Simulation summary

Au$_{3}$Pb (Pm-3m) by EAM (force field) => G$_{VRH}$ 17.94 GPa, E$_{VRH}$ 51.00 GPa, C$_{11}$ 120.4 GPa, C$_{12}$ 102.4 GPa, C$_{44}$ 28.40 GPa, Poisson's ratio (Hill) 0.422
wurtzite CdS (P63mc), at 2 GPa by DFT-PBEsol => unit cell dimension a 4.088 Å, lattice parameter c 6.656 Å, ρ$_{calc}$ 4.981 g/cm³, average nearest-neighbor distance 2.500 Å, shortest Cd nearest-neighbour distance 2.500 Å, first-shell Cd bond distance (max.) 2.504 Å [experiment: CdS (greenockite, hexagonal, P63mc) at ambient pressure: density 4.82 g/cm³; CdS (hexagonal, P63mc) at ambient pressure: a = 4.136, c = 6.713 Å]
GaAl$_{2}$N$_{3}$ (P3m1), -3% equibiaxial strain in (0001) by DFT-PBEsol => out-of-plane strain ε$_{⊥}$ for the (0001) orientation 1.258 %
AlN (F-43m) by DFT (LDA) => volume 10 Å³ per atom [experiment: AlN (P63mc): volume 10.43 Å³/atom (diffraction)]
diyttrium carbide (R-3m), +1.5% equibiaxial strain in (0001) by DFT-PBEsol => strain energy 5.974 meV/atom, mean in-plane normal stress in the tension-positive convention 2.703 GPa
B2AsSb (R3m), -3% uniaxial strain along [0001] by PET-OMat-S+D3(BJ) (machine-learned potential) => strain energy 12.36 meV/atom, uniaxial stress (+ tensile, − compressive) -8.305 GPa
NaH (Fm-3m) by DFT-PBE => volume 14 Å³ per atom [experiment: volume 14.53 Å³/atom (diffraction)]
BaMg$_{2}$Sb$_{2}$ (P-3m1), +0.8% equibiaxial strain in (0001) by PET-OMAD-S+D3(BJ) (machine-learned potential) => strain energy 0.968 meV/atom, mean in-plane normal stress in the tension-positive convention 0.627 GPa
3C-silicon carbide (F-43m), -2% [110] uniaxial strain by EDIP (force field) => volume 10 Å³ per atom [experiment: unstrained SiC (F-43m): volume 10.35 Å³/atom (diffraction)]
hexagonal lanthanum oxysulfide, +1.5% equibiaxial strain in (0001) by DFT-r2SCAN => volume 20 Å³ per atom [experiment: unstrained La2O2S (P-3m1): volume 19.70 Å³/atom (diffraction)]
Au2AgSn (P-6m2) by DFT-PBEsol => ρ$_{calc}$ 12.18 g/cm³
hexagonal lanthanum chloride, (0001) biaxial strain, ε$_{∥}$ = -4.5%, ε$_{⊥}$ = 0 by DFT-HSE06 => calculated E$_{gap}$ 5.7 eV [experiment: unstrained LaCl3 (P63/m): optical gap 6.53 eV (10 K, luminescence excitation spectrum)]
WTaAl$_{2}$ (P4/mmm), constrained to the TiTaAl$_{2}$ lattice by DFT-r2SCAN (remark: without LO-TO splitting) => highest phonon wavenumber at q = 0 (without LO–TO splitting) 325 cm-1
alpha-NiS (P63/mmc) by DFT-PBEsol (remark: doubtful) => average Fermi velocity 3.397 10⁵ m/s
D019 ZrNi3 (P63/mmc) by DFT-PBE => density of states within about 0.2 eV of the Fermi energy 0.264 states/eV per atom
GaAl$_{3}$Sb$_{2}$As$_{2}$ (P-4m2) by GW (G0W0 from PBE) => calculated E$_{gap}$ 1.5 eV
L12 ScIn$_{3}$ by DFT-r2SCAN => density of states within about 0.2 eV of the Fermi energy 0.459 states/eV per atom
HfNi$_{2}$ (Fd-3m), constrained to the HfW$_{2}$ lattice by TPSS => maximum atom-resolved spin moment 0.000 μB
beta-nickel monoaluminide, at 5 gigapascals by DFT-r2SCAN => calculated E$_{gap}$ 0.0 eV [experiment: NiAl (CsCl structure, Pm-3m) at ambient pressure: band gap 0 eV (metallic, no gap)]
AgAl$_{3}$ (P4/mmm) by DFT-PBE => E$_{form}$ 0.0 eV per atom
silver (Fm-3m) by DFT-r2SCAN => volume 17 Å³ per atom [experiment: volume 16.87 Å³/atom (diffraction)]
hexagonal cadmium selenide by DFT-r2SCAN => m$_{h}$* (harmonic average over directions) 0.271 m0 [experiment: hole mass 0.6 m_e]
WMo (P4/nmm) by PET-OMat-S (machine-learned potential) => E$_{form}$ 0.0 eV per atom
YZnPb (F-43m) by DFT (LDA) (remark: without LO-TO splitting) => highest phonon wavenumber at q = 0 (without LO–TO splitting) 183 cm-1